Calculated properties

With DFT-r2SCAN, we obtain for MnFe3Si4 in R3 a maximum on-site magnetic moment of 2.23 μ_B, a saturation magnetic polarisation Js of 0.68 T, a magnitude of the spin polarization at the Fermi level of 80 % and a lowest energy among non-FM spin configurations, referenced to FM of 12 meV per magnetic atom.
With r2SCANh, we obtain for Li2ZnGeO4 in Pc a magnetic moment of 0.00 Bohr magnetons per atom.
Calculations on Nd4SbTe3 in I4/mmm with r2SCAN+rVV10 (remark: 4f moments left out) yield a magnetic moment of 0.00 Bohr magnetons per atom.
Calculations on FeB in Cmcm with r2SCAN+rVV10 yield a mass per unit volume of 6.92 g/cm³, a decomposition energy (negative if stable) of -53 meV per atom, an E_coh of 5.88 eV/atom and a DOS at the Fermi level of 0.46 per eV per atom. In experiments on FeB (Pnma), the density is 6.706 g/cm³ (X-ray).
With DFT-r2SCAN, we obtain for ordered Mg0.5Hg1.5In in P-6m2 a calculated bandgap energy of 0.00 eV.
With r2SCAN+rVV10, we obtain for Sn2As2Te5 in Cm a mean atomic volume of 29.6 Å³/atom.
Calculations on the (11-21) surface of Sc3IrAl3Si2 in P-62m with DFT-PBEsol yield a surface energy σ of 1.71 J/m2.
Calculations on BaPd2In3 in P6/mmm (spin-orbit: if heavy) with r2SCAN with the coupling to phonons yield a Sommerfeld coefficient γ (r2SCAN, SOC-corrected where applicable) of 14.77 mJ/(mol K²).
With DFT-r2SCAN, we obtain for the (100) surface of ZrSn4O10 in P-1 a surface energy σ of 1.43 J/m2.
With Boltzmann equation in r2SCAN+U, with V's mass set to 16, we obtain for VB2O4 in C2/c (temperature: 300, mass of: V, mass: 16.0) a mean relative phonon linewidth at room temperature (BTE, r2SCAN+U, one element's mass changed) of 0.36 %, a fraction of κL due to wave-like tunneling at room temperature from the r2SCAN+U Boltzmann transport equation with one element's atomic mass altered of 0.60 %, a four-phonon scattering fraction for heat-carrying phonons at room temperature (BTE, r2SCAN+U, one element's mass changed) of 2.1 % and a phonon MFP at 50% κL accumulation at room temperature from the r2SCAN+U BTE with the atomic mass of one element modified of 83.3 nm.
With r2SCAN+rVV10, we obtain for SbAsTe3 (401) in C2/m a surface energy σ of 0.22 J/m2.
With r2SCAN+rVV10, we obtain for ZnGeBiAs in R3m a magnetic moment of 0.00 Bohr magnetons per atom.
Calculations on SnSe3 in P21/m with optB86b-vdW yield a mean atomic volume of 27.5 Å³/atom.
With DFT-r2SCAN, we obtain for ternesite (Ca5Si2O8(SO4)) a magnetic moment of 0.00 Bohr magnetons per atom.
Calculations on Ca3Ni2O6 in I4/mmm with DFT-r2SCAN yield an enthalpy of formation of -2.21 eV/atom.
With DFT-r2SCAN, we obtain for ordered AgGaTe0.5S1.5 in C2 a mean atomic volume of 23.6 Å³/atom.
Calculations on Ca3MgSe4 (111) in P4/mmm with r2SCAN+rVV10 yield a surface energy σ of 0.64 J/m2.
With DFT-r2SCAN, we obtain for C49 HfSi2 in Cmcm a mean atomic volume of 16.2 Å³/atom. In the lab, HfSi2 (Cmcm) shows a volume of 16.23 Å³/atom (diffraction).
With DFT-r2SCAN, we obtain for ScZrSn in P63/mmc a current spin polarisation (positive for majority spin) of -8 %, a lowest intraband plasma frequency over all polarization directions of 2.56 eV, a highest Drude plasma frequency along any direction of 4.65 eV, a resistivity–MFP product of 14.2 10⁻¹⁶ Ω m², a resistivity–mean free path product along the most favorable axis of 8.2 10⁻¹⁶ Ω m² and a product of bulk resistivity and mean free path along the least favourable axis of 22.2 10⁻¹⁶ Ω m².
Calculations on ordered Ba1.5Sr0.5CaWO6 (001) in P1 with r2SCAN+rVV10 yield a surface energy σ of 1.32 J/m2.
With r2SCAN, of the electrons alone, at long wavelengths, we obtain for wurtz-stannite AgCd2GaS4 an optical anisotropy Δn of 0.033 and a refractive index of 2.388.
With DFT-r2SCAN, we obtain for Zr3Os (112) in I-42m a surface energy σ of 1.79 J/m2.
With DFT-r2SCAN, we obtain for Ca2Cu3AlGe4 in C222 an enthalpy of formation of -0.43 eV/atom.
Calculations on Nd3AlO6 in Cmc2_1 with DFT-r2SCAN yield a mass per unit volume of 6.28 g/cm³.